| crystal | symmetry | case | functional | remark | result | observed |
|---|---|---|---|---|---|---|
| rubidium graphite | P6/mmm | [0001] axis strained uniaxially by +2% | LDA | - | volume 13.2 Å³/atom | - |
| ZrHfGeSiO$_8$ | I$\bar{4}$ | +2.25% [100] uniaxial strain, lateral dimensions fixed | HSE06@PBE | - | computed band gap 5.90 eV | - |
| HfZr3S8 | P-4m2 | - | LDA | - | volume 19.5 Å³/atom | - |
| Ge$_2$Si$_3$ | C2/m | - | PBE | without LO-TO splitting | highest zone-center phonon frequency 485 cm-1 | - |
| SnRbCsBr$_2$Cl$_4$ | I$\bar{4}$m2 | - | PBE | doubtful: the differences between the cells may be largely numerical noise or rounding | mean electron effective mass 0.55 m_e | - |
| Janus SnSSe | - | - | HSE06 | - | computed smallest direct gap 2.053 eV | - |
| CuAs$_2$ | Pnnm | - | PBE | - | lattice constant a 4.744 Å; lattice constant b 6.049 Å; lattice constant c 3.858 Å; density 6.402 g/cm³; mean distance to the nearest neighbour 2.470 Å | CuAs2 (paxite, P21/c): density = 5.97 g/cm³ (calculated from X-ray cell) |
| rubidium aluminate | Fd$\bar{3}$m | +3% biaxial (110) strain at constant perpendicular cell length | PBE | doubtful | hole mass (harmonic mean over directions) 1.577 m_e; energy relative to the unstrained cell 18.80 meV/atom | - |
| Ni$_3$PtGeSi$_3$ | Pm | [100] axis strained uniaxially by +2% | PET-OMAD-S (machine-learned potential) | - | volume 13.0 Å³/atom | - |
| KCsCl$_2$ | R$\bar{3}$m | under 2 GPa pressure | PBE | - | computed smallest direct gap 5.379 eV | - |
| Ba$_2$OI$_2$ | Cmmm | [010] axis strained uniaxially by +2% | PET-MAD-S 1.6 (machine-learned potential) | - | volume 35.1 Å³/atom | - |
| NiCo$_2$Si$_6$ | P$\bar{3}$m1 | under 6 GPa pressure | optB88-vdW | - | density of states within about 0.2 eV of the Fermi level 0.221 states/eV per atom | - |
| AlGaYN$_3$ | Cm | [100] axis strained uniaxially by +1.5% | PBE | - | longest distance from Ga to its first shell of neighbours 2.007 Å; mean transverse strain -0.512 % | - |
| In$_4$Te$_2$SeS | P3m1 | -0.75% (0001) biaxial strain | PBE+D3(BJ) | - | volume 30.8 Å³/atom | - |
| Sc3InO4Se2 | Amm2 | - | PBEsol | - | volume 14.9 Å³/atom | - |
| Nb$_2$CN | P4/mmm | - | LDA (VWN) | - | density of states within about 0.4 eV of the Fermi level 0.430 states/eV per atom | - |
| Zn$_3$Cd$_2$S$_4$Se | R3m | under 0.5 GPa pressure | r2SCAN | - | volume 22.3 Å³/atom | - |
| EuSrO2 | Pm | - | PBE | - | density 6.678 g/cm³; mean distance to the nearest neighbour 2.547 Å; lattice constant a 6.282 Å; lattice constant b 3.622 Å; lattice constant c 8.904 Å; β of the conventional cell 90.01 ° | - |
| Cr$_4$Y$_2$Ba$_6$O$_{15}$ | C2 | - | PBE+U | - | largest spin moment on one atom 2.880 μB | - |
| Cd$_2$Mg$_2$SeTe$_3$ | Cm | [001] axis strained uniaxially by +0.8% | PET-OMAD-S+D3(BJ) (machine-learned potential) | - | energy relative to the unstrained cell 0.198 meV/atom; uniaxial stress, positive in tension 0.256 GPa | - |
| NiFe$_5$O$_8$ | R$\bar{3}$m | +1% biaxial (0001) strain at constant perpendicular cell length | PBE | not the ground state | mean distance to the nearest neighbour 1.973 Å; shortest distance from Fe to its first shell of neighbours 1.932 Å; longest distance from Fe to its first shell of neighbours 2.079 Å | - |
| TiHfSr$_2$O$_6$ | I4/m | [110] axis strained uniaxially by +1% | PBE | - | energy relative to the unstrained cell 0.904 meV/atom; uniaxial stress, positive in tension 2.403 GPa | - |
| SnHfSe$_2$Te$_2$ | - | sheet, in-plane ε$_{xx}$ = ε$_{yy}$ = +1.5% | PBE | doubtful | energy relative to the unstrained cell 3.503 meV/atom | - |
| Ge$_5$SiN$_8$ | F$\bar{4}$3m | [001] axis strained uniaxially by +1% | PBE | - | mean electron effective mass 0.39 m_e | - |
| SnPbSe$_3$ | - | sheet, uniaxial strain of -1.2% in the sheet plane, transverse to the shortest primitive vector | r2SCAN+rVV10 | - | density of states within about 0.2 eV of the Fermi level 0.331 states/eV per atom | - |
| rock-salt SnS | Fm-3m | on the lattice of PbS | PBEsol | - | mean distance to the nearest neighbour 2.950 Å; mean distance from the Sn site to its 6 nearest neighbours 2.950 Å | - |
| Zn$_5$CdO$_6$ | Cm | -3% (010) biaxial strain | PBE | doubtful | energy relative to the unstrained cell 11.75 meV/atom | - |
| MnTa$_4$S$_8$ | P6$_3$/mmc | -1.2% (0001) biaxial strain | PBE | - | lattice constant a 6.603 Å; lattice constant c 12.54 Å; density 7.258 g/cm³; mean distance to the nearest neighbour 2.472 Å; shortest distance from S to its first shell of neighbours 2.452 Å; longest distance from S to its first shell of neighbours 2.488 Å | - |
| cubic Laves phase Pt$_2$Gd | - | - | r2SCAN | doubtful: it includes the strain energy of another functional's geometry | formation energy -1.14 eV/atom | formation enthalpy = -299.9 kJ/mol (powder, direct synthesis calorimetry) |
| ZnPdTi$_2$ | P4/mmm | - | PBE | - | density of states within about 0.2 eV of the Fermi level 1.113 states/eV per atom; mean Fermi velocity 2.521 10⁵ m/s | - |
| silica | C222$_1$ | -4.5% biaxial (100) strain at constant perpendicular cell length | r2SCAN | - | computed smallest direct gap 6.412 eV | unstrained SiO2 (P42/mnm): optical gap = 8.75 eV (single crystal, 290 K, optical absorption threshold) |
| RbLuPI | R3m | at 4 GPa | revPBE | - | mean electron effective mass 0.83 m_e | - |